First-principles data

compound, symmetry, case, functional, remark, result, experiment
Pb5S3SeTe, R3m, -, PBEsol, -, unit-cell parameter a 4.277 Å; cell length c 52.35 Å; mass per unit volume 8.043 g/cm^3; ⟨d_NN⟩ 3.000 Å; shortest interatomic distance d_min 2.960 Å, -
SnGeSi2O8, P1, -, mBJ, doubtful, orientationally averaged effective hole mass (harmonic average) 4.956 m0, -
ordered Cs0.5Rb0.5H, R-3m, "(11-20) facet, 6.6 Å thin film", HSE06@PBE, -, theoretical E_g^dir 2.867 eV, -
TaVP2, Imm2, "(100) facet, 4.8 Å thin film", PBEsol, -, work function φ 4.7 eV, -
Ni2AsSb, P-6m2, "(11-20) surface, 9.4 Å film", PBEsol, -, work function φ 4.7 eV, -
ordered Al1.5Ga0.5O3, R3, "Si replacing Ga, 1 of 4 replaced", PBE, -, substitution energy E_sub 1.5 eV, -
GeSi5N8, I-4, "Ga substituting for Si (site 2 of 2), 1 in 10", LDA, doubtful, total magnetization of the cell 0.451 Bohr magnetons; largest on-site spin moment 0.030 Bohr magnetons, -
alpha-quartz GeO2, -, "(0001) facet, 9.6 Å thin film", PBE+D3(BJ), -, theoretical electronic band gap 3.4 eV, "bulk GeO2 (hexagonal, quartz type, P3121): band gap = 6.6 eV"
GaAlO3, Cm, -, HSE06@PBE, -, theoretical maximum gap around the Fermi energy 4.675 eV; theoretical energy gap between occupied and unoccupied states 4.675 eV, "GaAlO3 (alloy, R-3c): band gap = 6.45 eV (film, XPS energy-loss onset)"
ordered In0.5Ga0.5Te, P63mc, -, HSE03, -, theoretical electronic band gap 0.5 eV, -
Fe2SSe, -, sheet, WC, doubtful, theoretical electronic band gap 0.0 eV, -
SnSi4C5, P3m1, "Bi substituting for Sn, 1 in 4", PBE, -, theoretical maximum gap around the Fermi energy 0.634 eV; theoretical energy gap between occupied and unoccupied states 0.000 eV, -
Ga2PSb, R3m, "(11-20) surface, 6.2 Å film", PBE, -, conduction band minimum below the vacuum level 4.7 eV, -
PdNi, P-3m1, -, MACE-MPA-0 (machine-learned potential), -, atomic volume 13 Å³ per atom, -
hexagonal La2O3, -, "Y replacing La, 1 of 12 replaced", r2SCAN, -, substitution energy E_sub -0.1 eV, -
α-quartz SiO2, -, "(0001) facet, 7.3 Å thin film", PBEsol, -, ionization potential (IP) 8.5 eV, SiO2 (amorphous): ionisation energy = 9.4 eV
AlInO3, R3c, -, MACE-MPA-0+D3(BJ) (machine-learned potential), -, bulk modulus 173 GPa, -
CdHgSeTe, P3m1, "(11-20) facet, 6.7 Å thin film", LDA, -, conduction band minimum below the vacuum level 4.5 eV, -
AgCuIn4, I422, "neutral Cu vacancy, pure-element reservoirs, 24-atom supercell", SevenNet-l3i5 (machine-learned potential), -, formation enthalpy 0.0 eV, -
trigonal Te, P3121, "(10-11) facet, 19.2 Å thin film", PBEsol, -, surface formation energy 0.3 J/m^2, -
SnGeS2Se2, Pm, "2D form, 1-layer slab", LDA, doubtful, conduction band minimum below the vacuum level 6.0 eV, -
wurtzite AlAs, P63mc, "neutral As vacancy, periodic cell with 36 atoms", PBE, -, theoretical maximum gap around the Fermi energy 0.686 eV; theoretical energy gap between occupied and unoccupied states 0.000 eV, undoped AlAs (phase not stated): band gap = 2.2 eV (at 0 or 4 K)
Mn3Zn2Al, P4/mmm, -, PBE, -, DOS near E_F (about ±0.2 eV) 0.717 states/eV per atom; near-E_F spin polarization -48.68 %; largest on-site spin moment 3.021 Bohr magnetons; VRH shear modulus G 60.93 GPa; E_Hill 155.2 GPa; stiffness matrix element C11 205.8 GPa, -
InGaNAs, R3m, -, RPBE, doubtful, DOS near E_F (about ±0.4 eV) 0.084 states/eV per atom, -
SiS2, P21/c, "2D form, layer count 2", SCAN, -, conduction band minimum below the vacuum level 3.2 eV, -
PbCdS2, Pmn21, "(100) facet, 3.9 Å thin film", GLLB-SC, -, theoretical electronic band gap 2.4 eV, -
V2WC3, P-62c, "(10-10) facet, 4.3 Å thin film", PBE, -, DOS near E_F (about ±0.2 eV) 0.996 states/eV per atom, -
Al4Hf3C6, R-3m, "neutral Hf vacancy (site 2 of 2), pure-element reservoirs, 52-atom supercell", SevenNet-0 (machine-learned potential), -, formation enthalpy 7.9 eV, -
Sn3GeTe2S2Se4, -, 2D form, PET-OMat-S (machine-learned potential), -, E_form -0.2 eV per atom, -
ordered SnSe0.75S1.25, Cm, "2D form, 1-layer slab", HSE06@PBE, doubtful, ionization potential (IP) 6.8 eV, -
ordered Ge1.5Si1.5N4, C2, "C replacing N (site 2 of 4), 1 of 16 replaced", PBE0@PBE, -, theoretical energy gap between occupied and unoccupied states 2.950 eV; total magnetization of the cell 1 Bohr magnetons; largest on-site spin moment 0.225 Bohr magnetons, -
ordered Sn0.5Ge0.5S2, P2/m, "2D form, layer count 2", r2SCAN+D3(BJ), doubtful: it includes the strain energy of another functional's geometry, energy of cleavage 0.3 J/m^2, -